{"compound": "rutile HfO2(001) surface", "system": "19.4 Å thick layer", "experiment": "bulk HfO2 (monoclinic, P21/c): band gap = 5.7 eV", "method": "HSE06@PBE", "theoretical band gap [eV]": 5.25}
{"compound": "Na2IrO3", "space_group": "C2/m", "system": "Al substituting for Ir, 16.7% Al", "method": "LDA", "largest spin moment on one atom [μB]": 0.367}
{"compound": "BeNi3Al2", "system": "(010) film, roughly 12 Å in thickness, a {110} face of the cubic parent, outermost aluminum substituted with indium", "method": "PBEsol", "density of states within about 0.2 eV of the Fermi level [states/eV per atom]": 0.544}
{"compound": "Hf3C2N(110) surface", "space_group": "I4/mmm, tetragonal", "system": "6.9 Å thick layer", "method": "r²SCAN", "remark": "doubtful: it includes the strain energy of another functional's geometry", "surface energy [J/m²]": 1.79}
{"compound": "AlNbAs2Br2", "space_group": "Pm", "system": "sheet, 2 layers", "method": "HSE06@PBE", "theoretical band gap [eV]": 0.63}
{"compound": "GeSn3O8", "space_group": "P-4m2, tetragonal", "method": "revTPSS", "remark": "doubtful: it includes the strain energy of another functional's geometry", "energy of formation [eV per atom]": -1.29}
{"compound": "Ru2GeSi", "space_group": "P2_1, monoclinic", "system": "neutral silicon vacancy, periodic cell with 32 atoms", "method": "r²SCAN+D3(BJ)-ATM", "theoretical gap between filled and empty levels [eV]": 0.000}
{"compound": "Ag(10-11) surface", "space_group": "R-3m, rhombohedral", "system": "12.3 Å thick layer", "method": "PBEsol", "density of states within about 0.2 eV of the Fermi level [states/eV per atom]": 0.267}
{"compound": "chalcopyrite CuAlSe2(110) surface", "space_group": "I-42d, tetragonal", "system": "10.0 Å thick layer", "method": "r²SCAN+D3(BJ)-ATM", "ionization potential [eV]": 5.48}
{"compound": "beta-InSe", "space_group": "P6_3/mmc, hexagonal", "system": "sheet, 3L", "experiment": "InSe (layered, R3m): electron affinity = 4.45 eV (few layers)", "method": "PBE+D3(BJ)", "electron affinity [eV]": 4.69}
{"compound": "Ti4AlSi3", "space_group": "I4/mmm, tetragonal", "system": "tantalum atom occupying a titanium lattice site, Ta doping level: 25%", "method": "PW91", "density of states within about 0.4 eV of the Fermi level [states/eV per atom]": 0.569}
{"compound": "L12 Au3Ni(111) surface", "system": "4.6 Å thick layer", "method": "PBE", "remark": "doubtful", "density of states within about 0.2 eV of the Fermi level [states/eV per atom]": 1.076}